{"compound": "Cs2RuF6", "space_group": "P-3m1", "method": "BLYP", "remark": "without LO-TO splitting", "ω_max(Γ) [cm^-1]": 537}
{"compound": "tetragonal Co4 In1 Ni5", "space_group": "P4/mmm", "method": "DFT-PBEsol", "remark": "without LO-TO splitting", "ω_max(Γ) [cm^-1]": 264}
{"compound": "orthorhombic mercury(II) bromide (HgBr2)", "space_group": "Cmc21", "system": "at 4.5 GPa", "method": "SevenNet-l3i5+D3(BJ) (machine-learned potential)", "remark": "without LO-TO splitting", "ω_max(Γ) [cm^-1]": 170}
{"compound": "rhombohedral Cl6 Cu1 Na2 Sn1", "space_group": "R3", "method": "DFT-PBEsol", "remark": "without LO-TO splitting", "ω_max(Γ) [cm^-1]": 237}
{"compound": "orthorhombic Co4 Ni3 Ru1", "space_group": "Pmm2", "method": "DFT (r2SCAN)", "remark": "doubtful; without LO-TO splitting", "ω_max(Γ) [cm^-1]": 269}
{"compound": "orthorhombic Co1 Ni2 Pt1 Si5", "space_group": "Imm2", "method": "PET-OMat-S (machine-learned potential)", "remark": "without LO-TO splitting", "ω_max(Γ) [cm^-1]": 405}
{"compound": "tetragonal Ba2 Cd1 Pb7", "space_group": "P-4m2", "method": "PET-OMat-S (machine-learned potential)", "remark": "without LO-TO splitting", "ω_max(Γ) [cm^-1]": 103}
{"compound": "hexagonal Cu2 Pb1 Zr1", "space_group": "P63/mmc", "method": "MACE-MPA-0 (machine-learned potential)", "remark": "without LO-TO splitting", "ω_max(Γ) [cm^-1]": 213}
{"compound": "monoclinic C2 Mo3 N2 Ti5", "space_group": "C2", "method": "PET-MAD-S 1.6 (machine-learned potential)", "remark": "without LO-TO splitting", "ω_max(Γ) [cm^-1]": 707}
{"compound": "Zr6PdBi2", "space_group": "P-62m", "method": "DFT (r2SCAN)", "remark": "without LO-TO splitting", "ω_max(Γ) [cm^-1]": 205}
{"compound": "trigonal Au1 Ni1 Pd2 Sn2", "space_group": "P3m1", "method": "hybrid DFT (HSE06)", "remark": "without LO-TO splitting", "ω_max(Γ) [cm^-1]": 198}
{"compound": "tetragonal Mn1 Nb2 Ru3", "space_group": "P4/mmm", "method": "PET-OMat-S (machine-learned potential)", "remark": "not the ground state; without LO-TO splitting", "ω_max(Γ) [cm^-1]": 251}
{"compound": "orthorhombic cadmium silicon arsenide (CdSiAs2)", "space_group": "Ama2", "method": "MACE-MPA-0 (machine-learned potential)", "remark": "without LO-TO splitting", "ω_max(Γ) [cm^-1]": 395}
{"compound": "rhombohedral Cd5 Hg2 S4 Se3", "space_group": "R3m", "method": "Stillinger-Weber (force field)", "remark": "without LO-TO splitting", "ω_max(Γ) [cm^-1]": 368}
{"compound": "triclinic C10H14O4Pt", "space_group": "P-1", "system": "at 6 GPa", "method": "r2SCAN+rVV10", "remark": "without LO-TO splitting", "ω_max(Γ) [cm^-1]": 3244}
{"compound": "rhombohedral C2 O6 Sr1 Zn1", "space_group": "R-3", "method": "r2SCAN+D3(BJ)-ATM", "remark": "without LO-TO splitting", "ω_max(Γ) [cm^-1]": 1424}
{"compound": "MgScZr", "space_group": "I4mm", "method": "MACE-MPA-0 (machine-learned potential)", "remark": "without LO-TO splitting", "ω_max(Γ) [cm^-1]": 216}
{"compound": "hexagonal ordered ZrRhGa0.5Al0.5", "space_group": "P-6m2", "method": "hybrid DFT (HSE06)", "remark": "without LO-TO splitting", "ω_max(Γ) [cm^-1]": 319}
{"compound": "monoclinic bismuth tetroxide (BiO2)", "space_group": "C2/c", "method": "DFT-PBEsol", "remark": "without LO-TO splitting", "ω_max(Γ) [cm^-1]": 631}
{"compound": "tetragonal Ag1 Au15 Sn4", "space_group": "P4/mmm", "method": "DFT (r2SCAN)", "remark": "without LO-TO splitting", "ω_max(Γ) [cm^-1]": 138}
{"compound": "monoclinic Al2 La2 N2 Pd1 Pt1", "space_group": "P21/m", "method": "PET-OMat-S (machine-learned potential)", "remark": "without LO-TO splitting", "ω_max(Γ) [cm^-1]": 661}
{"compound": "Cu2CdSnTe4", "space_group": "Ama2", "measured": "Cu2CdSnTe4 (I-42m): highest zone-centre phonon 196 cm⁻¹ (powder, Raman)", "method": "SevenNet-l3i5 (machine-learned potential)", "remark": "without LO-TO splitting", "ω_max(Γ) [cm^-1]": 169}
{"compound": "hexagonal Nb4 Zn3", "space_group": "P6/mmm", "method": "DFT-PBEsol", "remark": "without LO-TO splitting", "ω_max(Γ) [cm^-1]": 301}
{"compound": "tetragonal Co2 Cu1 Pt1", "space_group": "P4mm", "method": "DFT-PBEsol", "remark": "without LO-TO splitting", "ω_max(Γ) [cm^-1]": 274}